Computed values

Calculations on BiFe2LaO6 in R32, #155 ((0001)-plane biaxial strain: -2.4%) with PBEsol yield a lattice strain Δd/d0 of the (0001) planes of 2.157 %. Calculations on Ta2VC3 in Immm with RPBE yield a DOS within ~0.2 eV of EF of 0.413 states/eV per atom. With GFN1-xTB (tight binding), we obtain for Mo3S8W in Pmm2, #25 ((010)-plane biaxial strain: -1.5%) (remark: doubtful: it relaxed to a cell whose proportions differ from the given one's by over 8%) a mean atomic volume of 17.1 Å^3/atom. Calculations on Al2CFeZr3 in Fd-3m, #227 with PBE yield a mean atomic volume of 16.0 Å^3/atom. Calculations on Cs2Fe2O13Ta4 in C2/m, #12 with PBE+U yield a mean atomic volume of 15.3 Å^3/atom. With rSCAN, we obtain for SnGe2SiO8 in Imm2 (at 4 GPa) a hole effective mass (harmonic mean over directions) of 1.321 m₀. Calculations on Ni3Pd in P-3m1, #164 with PBEsol yield a magnetization M of 0.55 μB per atom. Experiment gives Ni0.75Pd0.25 (alloy, Fm-3m) a saturation moment per atom of 0.59 μB. With r2SCAN, we obtain for 4H-elemental silver a DOS within ~0.2 eV of EF of 0.265 states/eV per atom and an average electron speed at the Fermi level of 14.26 10⁵ m/s. Calculations on B3InN4 in Pm, #6 with rev-vdW-DF2 yield a mean atomic volume of 8.8 Å^3/atom. Calculations on O6Pb2ScTa in Amm2, #38 (ε_[001] = +1%, uniaxial) with PBEsol yield a strain-induced change in total energy of 0.570 meV atom⁻¹ and a uniaxial stress (tension positive) of 1.349 GPa. Calculations on Mg3O4Zn in Pm-3m, #221 (+0.75% shear, axes [001] and [110]) with revPBE+U+D4 (remark: doubtful) yield a hole effective mass (harmonic mean over directions) of 1.005 m₀. With GFN1-xTB (tight binding), we obtain for AlAs6B5 in Amm2, #38 a lowest zone-center optical phonon frequency (negative if imaginary) of -270.5 cm⁻¹.